Simulation summary

| Formula | Space group | Case | Functional | Remark | Result | observed |
|---|---|---|---|---|---|---|
| cadmium manganese telluride (CdMnTe2) | #8 | -1.5% axial strain in the [010] direction | PBEsol | doubtful | direction-averaged hole mass m_h (harmonic mean) 0.334 m_e | - |
| Mn-Fe-Pt-Pd compound MnFePtPd9 | #156 | - | PBEsol | - | electronic DOS in a window of about ±0.4 eV centered on the Fermi energy 1.048 states/eV per atom; electron spin polarization in an energy window around E_F -19.82 %; largest on-site spin moment 3.991 Bohr magnetons | - |
| Zr2InC MAX phase | P63/mmc | - | LDA | - | V/N 17.4 Å3/atom | - |
| Cd2SSe | P3m1 | - | PBE+D4 | - | lowest zone-centre optic mode frequency (negative when imaginary) 30.15 1/cm | - |
| magnesium zinc oxide (Mg3ZnO4) | #123 | - | PBEsol | - | B_0 164 GPa | - |
| VTi2CN2 | #156 | - | PBE | - | a-axis lattice constant 2.992 Å; c-axis lattice parameter 7.306 Å; volumetric mass density 5.472 g/cm³; mean nearest-neighbour (NN) spacing 2.094 Å | - |
| Al-Mo compound Al2Mo | #225 | - | PET-OMat-S (machine-learned potential) | - | lowest zone-centre optic mode frequency (negative when imaginary) 252.1 1/cm | - |
| WC-type niobium nitride | #187 | -1% axial strain in the [0001] direction | PBEsol | - | calculated E_gap 0.00 eV | unstrained NbN (phase not stated): band gap = 0 eV (a metal, no gap) |
| α-sodium metavanadate | - | biaxial ε_∥ = -1%, (001) plane | PBE | - | calculated smallest direct gap 3.189 eV | unstrained NaVO3 (C2/c): band gap = 3.1 eV (powder, 295 K, diffuse reflectance) |
| potassium gold copper oxide (K6AuCuO2) | #187 | - | MACE-MPA-0 (machine-learned potential) | - | C11 17.33 GPa; C12 6.77 GPa; C13 1.68 GPa; C33 26.03 GPa; C44 -1.58 GPa | - |
| magnesium zinc oxide (Mg4Zn3O7) | #166 | +0.75% axial strain in the [0001] direction | PBEsol | - | electron band mass 0.29 m_e | - |
| AgCu3O8 | Amm2 | - | MACE-MPA-0 (machine-learned potential) | doubtful: it relaxed to a cell whose proportions differ from the given one's by over 8% | lowest zone-centre optic mode frequency (negative when imaginary) -353.1 1/cm | - |
| lanthanum scandate | #11 | lattice fixed to that of LaYO3 | PBEsol | without LO-TO splitting | highest phonon wavenumber at q = 0 (without LO–TO splitting) 571 1/cm | - |
| Al2PAs | #156 | - | PET-OMat-S (machine-learned potential) | - | B_0 74 GPa | - |
| RuSi2 | Fm-3m | on the lattice of NiSi2 | LDA+SOC | - | calculated E_gap 0.00 eV | - |
| Zr2Fe2AsI | R3m | - | MACE-MPA-0 (machine-learned potential) | - | formation energy per atom -0.25 eV atom⁻¹ | - |
| Ge4Se3S | #221 | - | PBE | - | longitudinal wave speed c_L in a polycrystal 4.772 km/s; polycrystalline transverse sound velocity 2.942 km/s; elastic-constant Debye temperature T_D 344.4 K | - |
| scandium monoselenide | #225 | lattice fixed to that of ScS | PBE | - | electronic DOS in a window of about ±0.2 eV centered on the Fermi energy 0.507 states/eV per atom; mean Fermi speed 7.467 10⁵ m/s; Hill shear modulus 56.95 GPa; Young's modulus E in the Hill approximation 151.3 GPa; C11 359.6 GPa; C12 41.23 GPa | - |
| Rb2LiBiCl6 | P4/mmm | - | PBE | - | C13 8.37 GPa; C33 21.91 GPa; C44 5.13 GPa | - |
| SnK2GeCl6 | #6 | biaxial ε_∥ = +0.75%, (100) plane | PBEsol | doubtful | direction-averaged hole mass m_h (harmonic mean) 0.697 m_e | - |
| Mn2CoPtNi4 | Pmm2 | - | PBEsol | - | formation energy per atom -0.10 eV atom⁻¹ | - |
| SnZnS2 | P-6m2 | - | LDA | - | lowest zone-centre optic mode frequency (negative when imaginary) -34.79 1/cm | - |
| InAl2AsSb2 | Cm | - | HSE06@PBE | - | calculated smallest direct gap 1.179 eV | - |
| LiVSe2 | R-3m | at 6 GPa | PBE | - | calculated E_gap 0.00 eV | - |